LiZrIrPb (space group F-43m) by DFT-LDA => E_f -0.59 eV/atom
cubic boron nitride, uniaxially strained by -2.4% along [001] by GGA-PBEsol => lowest zone-centre optic mode frequency (negative when imaginary) 1063 cm-1, κl,avg (300 K) 961.6 W/m·K, phonon thermal conductivity κph in the plane normal to c at 300 K 970.9 W/m·K, c-axis lattice thermal conductivity at 300 K 942.9 W/m·K, orientation-averaged phonon thermal conductivity at 300 K for isotopically pure material 1996 W/m·K [experiment: unstrained BN (cubic, F-43m): thermal conductivity 6 W/(cm K) (300 K); unstrained BN (zinc blende, F-43m): thermal conductivity 740 W/(m K) (300 K, highest experimentally achieved)]
Cu7In (space group Fm-3m) by GGA-PBEsol => lowest zone-centre optic mode frequency (negative when imaginary) 78.96 cm-1, electron-phonon coupling strength λ 0.193, conduction-electron mean free path at 300 K 22.96 nm
ordered Cs1.5Li1.5Sb (space group R-3m) by GGA-PBEsol => bulk modulus K 13 GPa
Au6Pd (space group P4/mmm) by GGA-PBEsol => E_f 0.03 eV/atom
BiSbSeTe2 (space group P2/m), uniaxially strained by -0.75% along [010] by HSE06+D3(BJ) => computed energy gap 0.22 eV
Co3NiSi8 (space group Pm-3m) by r²SCAN => room-temperature resistivity 8.2 uOhm cm
ZnLaPt2Al2 (space group P-3m1) by mBEEF => volume per atom 18.7 Å3/atom
half-Heusler ScPdBi by r²SCAN => crystal density 8.841 g/cm³, average nearest-neighbor distance ⟨dNN⟩ 2.801 angstrom, cell length a 6.469 angstrom, mean bond length between the Bi site and its 4 nearest neighbours 2.801 angstrom [experiment: a = 6.43 Å (half-Heusler (MgAgAs type), single crystal, X-ray diffraction)]
PdRu7Si4 (space group I-42m) by GGA-PBEsol => lowest zone-centre optic mode frequency (negative when imaginary) 114.3 cm-1
CuAu-ordered copper aluminum diselenide, uniaxially strained by +1.6% along [110] by r²SCAN+D3(BJ) => volume per atom 21.2 Å3/atom [experiment: unstrained CuAlSe2 (I-42d): volume 21.54 Å³/atom (diffraction)]
KRhO2 (space group P63/mmc) by r²SCAN => volume per atom 12.6 Å3/atom
rock salt indium nitride (space group Fm-3m), uniaxially strained by -1.5% along [110] by SevenNet-l3i5 (machine-learned potential) => strain energy per atom 2.083 meV per atom, uniaxial normal stress (compression negative) -3.441 GPa
Ca2MgAl6C6 (space group P-31m) by GGA-PBEsol => E_f -0.19 eV/atom
W2Ta2Si7Ge (space group I4mm) by r²SCAN => DOS near EF (about ±0.4 eV) 0.210 states/eV per atom
Co4Al3Sn (space group P4/mmm), keeping the Co4Al3Ge lattice by GGA-PBEsol => DOS near EF (about ±0.2 eV) 0.535 states/eV per atom, spin polarisation of the electronic states near the Fermi level 8.51 %, maximum site-projected spin moment 0.483 μB
Ba3In2As3P (space group C2), at 3 GPa by HSE => lowest zone-centre optic mode frequency (negative when imaginary) 45.22 cm-1
VW2CN2 (space group C2), at 15 GPa by DFT-LDA => DOS near EF (about ±0.2 eV) 0.333 states/eV per atom
CdGePAs (space group I212121) by M06-SX => computed Eg^dir 1.204 eV
BeCd3Te4 (space group I-42m) by TPSSh => computed energy gap 1.88 eV
BaPd2Si (space group R-3m), keeping the BaPd2Ga lattice by HSE => computed energy gap 0.00 eV
Al3NP2 (space group P-4m2), uniaxially strained by +3% along [001] by r²SCANh => volume per atom 16.6 Å3/atom
Ta2PdSb3 (space group P-4m2) by PET-OMAD-S (machine-learned potential) => lowest zone-centre optic mode frequency (negative when imaginary) 80.41 cm-1
TaWN2 (space group P31m) by SevenNet-0 (machine-learned potential) (remark: doubtful: it relaxed to a cell whose proportions differ from the given one's by over 8%) => E_f -0.53 eV/atom